{"formula": "TiZrN2", "sg": "P-6m2", "xc": "r2SCAN meta-GGA", "mass density [g cm⁻³]": 6.432, "mean distance to the closest neighbouring atom [Å]": 2.192, "cell parameter a [Å]": 3.066, "c [Å]": 5.300, "mean distance d_avg of the 6 nearest atoms from the Ti site [Å]": 2.172}
{"formula": "rhombohedral GeP", "sg": "R-3m, no. 166", "xc": "DFT-LDA", "volume per atom [Å³ per atom]": 20.5, "lab value": "GeP (C2/m): volume = 20.75 Å³/atom (90 K, diffraction)"}
{"formula": "rhombohedral Sc₂TiInO₆", "sg": "R3, no. 146", "xc": "MACE-MPA-0 (machine-learned potential)", "elastic stiffness coefficient c44 [GPa]": 62.18, "Poisson's ratio (Voigt–Reuss–Hill average)": 0.324, "vL (polycrystal) [km/s]": 7.028, "isotropic aggregate VS [km/s]": 3.584, "Debye temperature from elastic constants [K]": 523.1}
{"formula": "PbMoO4", "sg": "I41/amd", "xc": "r²SCAN-L", "directionally averaged hole effective mass (harmonic mean) [m₀]": 0.659}
{"formula": "tetragonal C₃H₉In", "sg": "P4₂/n, no. 86", "case": "under 3 GPa pressure", "xc": "r²SCAN+D3(BJ)", "calculated bandgap [eV]": 4.39}
{"formula": "tetragonal Al₃PAs₂", "sg": "I-4m2, no. 119", "xc": "DFT-LDA", "volume per atom [Å³ per atom]": 21.6}
{"formula": "Cs3MoO3H3", "sg": "R3", "case": "+2% uniaxial strain along [1-100]", "xc": "MACE-MPA-0 (machine-learned potential)", "volume per atom [Å³ per atom]": 21.6}
{"formula": "orthorhombic RuCo₃Ni", "sg": "Imm2, no. 44", "xc": "MACE-MPA-0 (machine-learned potential)", "ΔHf [eV per atom]": 0.12}
{"formula": "tetragonal RbLiCuSe₂", "sg": "I-4m2, no. 119", "xc": "DFT (PBEsol)", "remark": "without LO-TO splitting", "maximum zone-center phonon frequency (no LO-TO splitting) [1/cm]": 396}
{"formula": "tetragonal CdIn₂GeP₄", "sg": "I-42m, no. 121", "xc": "HSE06 hybrid DFT", "calculated bandgap [eV]": 1.54}
{"formula": "monoclinic SnGe₂Te₃", "sg": "P2₁/m, no. 11", "xc": "rev-vdW-DF2", "ΔHf [eV per atom]": -0.11}
{"formula": "trigonal ordered In₀.₅Al₀.₅P₀.₅As₀.₅", "sg": "P3m1, no. 156", "xc": "DFT (PBEsol)", "volume per atom [Å³ per atom]": 24.1}
{"formula": "cubic BaFeO3", "sg": "Pm-3m", "case": "-1.2% uniaxial strain along [111]", "xc": "DFT-LDA", "net magnetization [μ_B/atom]": 0.69, "lab value": "unstrained BaFeO3 (cubic perovskite, Pm-3m): saturation moment per atom = 0.7 μB (powder, in a saturating field, magnetisation)"}
{"formula": "tetragonal NiIrCu₆", "sg": "P4/mmm, no. 123", "case": "+1% equibiaxial strain in (001)", "xc": "r2SCAN meta-GGA", "N(E) within ~0.2 eV of EF [states/eV per atom]": 0.662, "E_strain [meV per atom]": 0.647, "average in-plane stress (σxx + σyy)/2 (tensile > 0) [GPa]": 0.536}
{"formula": "Sc2GaAlN4", "sg": "I-4", "case": "-3% uniaxial strain along [110]", "xc": "r2SCAN meta-GGA", "lowest optical-branch frequency at the BZ center (negative for an imaginary mode) [1/cm]": 216.9, "average ε∞": 5.696, "mean long-wavelength refractive index": 2.387}
{"formula": "rhombohedral Ca₂OsBiO₆", "sg": "R-3, no. 148", "case": "-2% equibiaxial strain in (0001)", "xc": "HSE06 hybrid DFT", "volume per atom [Å³ per atom]": 13.5}
{"formula": "hexagonal CsVCl₃", "sg": "P6₃/mmc, no. 194", "xc": "vdW-DF2", "remark": "doubtful: the run may have ended in a false, metastable or unconverged electronic or spin state", "maximum local spin moment [Bohr magnetons]": 2.107, "lab value": "ordered moment = 1.97 μB (for V, neutron diffraction)"}
{"formula": "hexagonal Nb₂RuCu₃", "sg": "P6₃/mmc, no. 194", "xc": "DFT-LDA", "N(E) within ~0.4 eV of EF [states/eV per atom]": 0.927}
{"formula": "orthorhombic Sc₃Hf₂TaCo₆", "sg": "Cmmm, no. 65", "case": "using the Sc₃Hf₂TaIr₆ cell parameters", "xc": "HSE06 hybrid DFT", "net magnetization [μ_B/atom]": 0.39}
{"formula": "FeAsSe", "sg": "P21/c", "xc": "DFT (PBEsol)", "me* [m₀]": 3.03}
{"formula": "monoclinic TeSe₂", "sg": "C2, no. 5", "xc": "RPA@r²SCAN", "ΔHf [eV per atom]": -0.01}
{"formula": "orthorhombic LaNi₂AsN", "sg": "Cmcm, no. 63", "xc": "PBEsol+DMFT", "largest screened d-shell local moment in the paramagnetic phase [Bohr magnetons]": 0.113, "max. instantaneous d moment [Bohr magnetons]": 1.057, "quasiparticle mass enhancement": 1.422}
{"formula": "GaAl2P3", "sg": "P3m1", "case": "+1.6% uniaxial strain along [0001], other dimensions held", "xc": "DFT (PBEsol)", "remark": "without LO-TO splitting", "maximum zone-center phonon frequency (no LO-TO splitting) [1/cm]": 429}
{"formula": "trigonal Ba₃FeTa₂O₉", "sg": "P-3m1, no. 164", "case": "-3% equibiaxial strain in (0001)", "xc": "CHGNet 0.3.0 (machine-learned potential)", "E_strain [meV per atom]": 17.26, "average in-plane stress (σxx + σyy)/2 (tensile > 0) [GPa]": -6.659}